When α-quartz GeO2 [P3121] (+1.6% uniaxial strain along [1-100], other dimensions held) is calculated with r2SCAN meta-GGA (remark: without LO-TO splitting), the highest phonon wavenumber at q = 0 (without LO–TO splitting) is 946 1/cm. As measured, unstrained GeO2 (P3121) has a highest zone-centre phonon of 960 cm⁻¹ (Raman).
When V2GeO [R3m, rhombohedral] is calculated with r2SCAN meta-GGA (remark: without LO-TO splitting), the highest phonon wavenumber at q = 0 (without LO–TO splitting) is 506 1/cm.
When RbNa2Bi [Fm-3m, cubic] is calculated with DFT (PBEsol) (remark: without LO-TO splitting), the highest phonon wavenumber at q = 0 (without LO–TO splitting) is 135 1/cm.
When Cs2AgBiCl6 double perovskite is calculated with DFT (PBEsol) (remark: without LO-TO splitting), the highest phonon wavenumber at q = 0 (without LO–TO splitting) is 274 1/cm. In experiments on it, the highest zone-centre phonon is 282 cm⁻¹ (powder, Raman).
We ran DFT (PBEsol) on CaGa2S4 [Cccm, orthorhombic] (remark: without LO-TO splitting) and found that its highest phonon wavenumber at q = 0 (without LO–TO splitting) is 405 1/cm.
When NbGeP [P4/nmm, tetragonal] is calculated with HISS (remark: without LO-TO splitting), the highest phonon wavenumber at q = 0 (without LO–TO splitting) is 404 1/cm.
When ordered Ga0.5Al0.5Se [P-6m2, hexagonal] is calculated with DFT-LDA (remark: without LO-TO splitting), the highest phonon wavenumber at q = 0 (without LO–TO splitting) is 457 1/cm.
We ran r2SCAN meta-GGA on Ba2AuCu [Fm-3m, cubic] (in the Ca2AuCu lattice) (remark: without LO-TO splitting) and found that its highest phonon wavenumber at q = 0 (without LO–TO splitting) is 143 1/cm.